Formula; Space group; System; expt.; Theory; E_f [eV per atom]
Y₃₆W₅MoO₇₂; P1̄; -; -; r2SCAN; -3.6
pyrochroite Mn(OH)2; P-3m1; -; formation enthalpy = -695.4 kJ/mol, or -1.441 eV/atom (298 K, precipitate); r2SCAN; -1.4
CuCdGaTe₃; Cm; -; -; HSE06; -0.5
C49 TiSi2; Cmcm; -; TiSi2 (Fddd): formation enthalpy = -42.9 kcal/mol (298 K); PBEsol; -0.7
AgGeSiP₃; Cm; -; -; r2SCAN; -0.1
PrTaO₄; I4₁/amd; -; -; r2SCAN; -3.4
Mg₂V₄O₉; C2/c; -; -; r2SCAN+U; -2.6
cubic Ca₃AsN; -; -; -; r2SCAN+rVV10; -1.3
Th₂CN; R3̄m; -; -; r2SCAN; -1.1
Ce₂Co₁₅Ga₂; R3̄m; -; -; r2SCAN; -0.1
beta-Nb2N; P-31m; no spin; Nb2N (P-31m): formation enthalpy = -255.6 kJ/mol (298.15 K, combustion bomb calorimetry); r2SCAN; -1.1
Li₃Ag₃Sn₂; R3m; -; -; r2SCAN; -0.3